First-principles data

tetragonal ordered Mg0.25Hg0.25Zn0.5S [I-42m, tetragonal] was studied in r2SCAN meta-GGA, where its V/N equals 21.8 Å3/atom.
tetragonal Sn2InZr [P4/mmm, tetragonal] was studied in optB88-vdW, where its V/N equals 24.0 Å3/atom.
Within GFN1-xTB (tight binding), CaF2-type CoSi2 ((111) in-plane biaxial strain of -1%) is found to have a V/N of 13.6 Å3/atom. When unstrained CoSi2 (Fm-3m) is measured, the volume is 12.87 Å³/atom (diffraction).
Sc3GaO6 [R-3] was studied in r2SCAN meta-GGA, where its V/N equals 11.4 Å3/atom.
orthorhombic GaBiO3 [Pcca, orthorhombic] was studied in MACE-MPA-0+D3(BJ) (machine-learned potential), where its V/N equals 14.1 Å3/atom.
Within DFT (PBEsol), trigonal Ta6CN2 [P-31m, trigonal] is found to have a V/N of 13.3 Å3/atom.
scheelite-type WBaO4 [I4_1/a, tetragonal] was studied in r2SCAN+rVV10, where its V/N equals 16.5 Å3/atom.
Within r2SCAN meta-GGA, ilmenite TiNiO3 [R-3, rhombohedral] (-1.5% uniaxial deformation along [0001]) (remark: not the ground state) is found to have a V/N of 9.9 Å3/atom. Experiment gives unstrained TiNiO3 (R-3) a volume of 10.11 Å³/atom (diffraction).
Zr2TaNbO8F2 [P2] (+2.25% biaxial strain in the (001) plane) was studied in HSE06 hybrid DFT, where its V/N equals 13.6 Å3/atom.
hcp Cd [P63/mmc] was studied in HSE06 hybrid DFT, where its V/N equals 22.6 Å3/atom. In experiments on Cd (P63/mmc), the volume is 21.59 Å³/atom (diffraction).
orthorhombic Ta2SrO6 [Pbam, orthorhombic] was studied in HSE06 hybrid DFT, where its V/N equals 13.4 Å3/atom. Measurements on Ta2SrO6 (Pnma) find a volume of 13.12 Å³/atom (diffraction).
Within DFT (PBEsol), monoclinic NbYO4 [P2/c, monoclinic] is found to have a V/N of 12.0 Å3/atom. Experimentally, NbYO4 (C2/c) has a volume of 12.36 Å³/atom (diffraction).
orthorhombic SnHgCu2S2Se2 [Fmm2, orthorhombic] was studied in HISS, where its V/N equals 22.9 Å3/atom.
cubic AlCo2Ta [Fm-3m, cubic] ((001) in-plane biaxial strain of -1.5%) was studied in EAM (force field), where its V/N equals 13.8 Å3/atom.
Within HISS+SOC, tetragonal NiInLa2B2N2 [P-4m2, tetragonal] is found to have a V/N of 14.4 Å3/atom.
Within HSE12, orthorhombic CuNi [Pmma, orthorhombic] is found to have a V/N of 11.1 Å3/atom.